{"formula": "Sr3SnTi2O9", "sg": "P-3m1", "xc": "MACE-MPA-0 (machine-learned potential)", "volume per atom [Å3/atom]": 12.7}
{"formula": "Ga₄TeSe₂S", "sg": "P3m1", "case": "under biaxial strain of -3.6% in the (0001) plane", "xc": "PET-MAD-S 1.6+D3(BJ) (machine-learned potential)", "volume per atom [Å3/atom]": 23.6}
{"formula": "GaP", "sg": "P6₃/mmc", "case": "external pressure of 1.5 GPa", "xc": "GFN1-xTB (tight binding)", "volume per atom [Å3/atom]": 27.0, "lab value": "GaP (F-43m) at ambient pressure: volume 20.24 Å³/atom (diffraction)"}
{"formula": "LuScO2Br2", "sg": "P4mm", "case": "-3.6% biaxial strain in the (001) plane", "xc": "PBE+D3(BJ)", "volume per atom [Å3/atom]": 17.8}
{"formula": "Pb2ZrRuO6", "sg": "I4mm", "xc": "SevenNet-l3i5 (machine-learned potential)", "volume per atom [Å3/atom]": 13.7}
{"formula": "Sn₂Ge₃Se₅", "sg": "C2/m", "xc": "PBEsol", "volume per atom [Å3/atom]": 23.3}
{"formula": "CdMnS₂", "sg": "Cm", "case": "under uniaxial strain of -1.2% in the [100] direction", "xc": "LDA", "volume per atom [Å3/atom]": 21.6}
{"formula": "GaAs", "sg": "R-3m", "xc": "PBEsol", "volume per atom [Å3/atom]": 23.0, "lab value": "GaAs (F-43m): volume 22.59 Å³/atom (diffraction)"}
{"formula": "chalcopyrite MgSiN₂", "sg": "I-42d", "case": "under uniaxial strain of +1.6% in the [001] direction", "xc": "PBE", "volume per atom [Å3/atom]": 10.9}
{"formula": "SbB₅N₆", "sg": "R32", "xc": "GFN1-xTB (tight binding)", "volume per atom [Å3/atom]": 10.2}
{"formula": "cubic Ag₂O", "sg": "Pn-3m", "case": "external pressure of 2 GPa", "xc": "LDA", "volume per atom [Å3/atom]": 16.2, "lab value": "Ag2O (Pn-3m) at ambient pressure: volume 17.98 Å³/atom (diffraction)"}
{"formula": "HfSnO4", "sg": "Cmmm", "xc": "PBEsol", "volume per atom [Å3/atom]": 12.3}
{"formula": "TlMn6VO12", "sg": "C2/m", "xc": "PBE+U", "volume per atom [Å3/atom]": 10.8}
{"formula": "Ru₃Co", "sg": "Imm2", "case": "under uniaxial strain of -1.5% in the [010] direction", "xc": "PBEsol", "volume per atom [Å3/atom]": 12.5}
{"formula": "B8N7P", "sg": "Cm", "case": "-0.8% uniaxial strain along [100]", "xc": "PET-MAD-S 1.6 (machine-learned potential)", "volume per atom [Å3/atom]": 6.5}
{"formula": "Ti3AlN", "sg": "Pm-3m", "case": "at 1.5 GPa", "xc": "PET-MAD-S 1.6 (machine-learned potential)", "volume per atom [Å3/atom]": 13.8}
{"formula": "InGa₂SbBi₂", "sg": "P3m1", "case": "under biaxial strain of -0.75% in the (0001) plane", "xc": "r2SCAN+D3(BJ)", "volume per atom [Å3/atom]": 32.3}
{"formula": "AgCuTa2S6", "sg": "Cmmm", "xc": "r2SCAN", "volume per atom [Å3/atom]": 19.8}
{"formula": "Pt", "xc": "PBE", "volume per atom [Å3/atom]": 15.6, "lab value": "volume 15.09 Å³/atom (diffraction)"}
{"formula": "In₃PAs₂", "sg": "P3m1", "xc": "PBEsol", "volume per atom [Å3/atom]": 27.2}
{"formula": "Pb₂SO₅", "sg": "C2/m", "xc": "PBEsol", "volume per atom [Å3/atom]": 15.5, "lab value": "volume 15.61 Å³/atom (diffraction)"}
{"formula": "LiZn₃SbO₆", "sg": "R-3c", "xc": "MACE-MPA-0 (machine-learned potential)", "volume per atom [Å3/atom]": 12.1}
{"formula": "SnSi2", "sg": "P6/mmm", "xc": "PET-MAD-S 1.6 (machine-learned potential)", "remark": "doubtful: it relaxed to a cell whose proportions differ from the given one's by over 8%", "volume per atom [Å3/atom]": 20.4}
{"formula": "NbMn2Ni", "sg": "R-3m", "xc": "PBE", "volume per atom [Å3/atom]": 13.1}